monoclinic SnPtS4 [P2/m], -2.25% biaxial strain in the (001) plane
functional: DFT (LDA)
remark: without LO-TO splitting
top optical phonon: 348 cm-1

cubic TiH2
functional: DFT-PBEsol
remark: without LO-TO splitting
top optical phonon: 1313 cm-1

NiAs-type MoN [P63/mmc], at 10 GPa
functional: optB88-vdW
remark: without LO-TO splitting
top optical phonon: 636 cm-1

YScInN3 [I4mm]
functional: MACE-MPA-0 (machine-learned potential)
remark: without LO-TO splitting
top optical phonon: 563 cm-1

trigonal Al3P2As [P3m1], +0.75% uniaxial strain along [0001]
functional: DFT-PBEsol
remark: without LO-TO splitting
top optical phonon: 430 cm-1

trigonal ReSeTe [P-3m1]
functional: rVV10
remark: without LO-TO splitting
top optical phonon: 232 cm-1

trigonal IrCuAl [P3m1]
functional: MACE-MPA-0 (machine-learned potential)
remark: without LO-TO splitting
top optical phonon: 310 cm-1

Zr2TaCo3 [Cm]
functional: EAM (force field)
remark: doubtful: it relaxed to a cell whose proportions differ from the given one's by over 8%; without LO-TO splitting
top optical phonon: 273 cm-1

cubic SrTiO3 [Pm-3m], +1.5% uniaxial strain along [111]
functional: SevenNet-l3i5 (machine-learned potential)
remark: without LO-TO splitting
top optical phonon: 508 cm-1
experimental value: unstrained SrTiO3 (cubic perovskite, Pm-3m): highest zone-centre phonon = 544 cm⁻¹ (single crystal, 300 K, infrared ellipsometry)

CuPt-ordered In2PAs
functional: DFT-PBE
remark: without LO-TO splitting
top optical phonon: 291 cm-1

orthorhombic CdZnSeTe [Pmm2]
functional: DFT-PBEsol
remark: without LO-TO splitting
top optical phonon: 186 cm-1

beta-PbO2 [P42/mnm], -3% uniaxial strain along [001]
functional: SevenNet-l3i5 (machine-learned potential)
remark: without LO-TO splitting
top optical phonon: 562 cm-1
experimental value: unstrained PbO2 (P42/mnm): highest zone-centre phonon = 653 cm⁻¹ (Raman)